Calculated properties

* CdHg₃BeSe₅ [Imm2]: PET-MAD-S 1.6 (machine-learned potential) (remark: without LO-TO splitting) ω_max(Γ) 444 cm-1
* Mn₄Co₃Fe [P4/mmm]: MEAM (force field) (remark: without LO-TO splitting) ω_max(Γ) 247 cm-1
* Au5NiBi [P4/mmm]: LDA (remark: without LO-TO splitting) ω_max(Γ) 186 cm-1
* Cd₈Ge [I4/mmm]: PET-MAD-S 1.6 (machine-learned potential) (remark: without LO-TO splitting) ω_max(Γ) 114 cm-1
* KBaSb [P-62m]: AM05 (remark: without LO-TO splitting) ω_max(Γ) 155 cm-1
* MgPb₂S₂Se [I4mm]: PET-OMAD-S (machine-learned potential) (remark: without LO-TO splitting) ω_max(Γ) 306 cm-1
* CIN [Pmmn], at 1.5 GPa: HSE06+D3 (remark: without LO-TO splitting) ω_max(Γ) 2311 cm-1; vs experiment: CIN (R3m) at ambient pressure: highest zone-centre phonon 2172 cm⁻¹ (78 K, Raman)
* Hf₂Mn [I4/mmm]: GGA-PBEsol (remark: without LO-TO splitting) ω_max(Γ) 186 cm-1
* ordered PbZr₀.₅Ti₀.₅O₃ [Pmm2], (001) in-plane biaxial strain of +0.75%: GGA-PBEsol (remark: without LO-TO splitting) ω_max(Γ) 702 cm-1
* AuAg₂SnBi [P3m1]: GGA-PBEsol (remark: without LO-TO splitting) ω_max(Γ) 140 cm-1
* Mg3VRh4 [R-3m]: SevenNet-0 (machine-learned potential) (remark: without LO-TO splitting) ω_max(Γ) 297 cm-1
* IrAlF₆ [R3̄]: SevenNet-0 (machine-learned potential) (remark: without LO-TO splitting) ω_max(Γ) 605 cm-1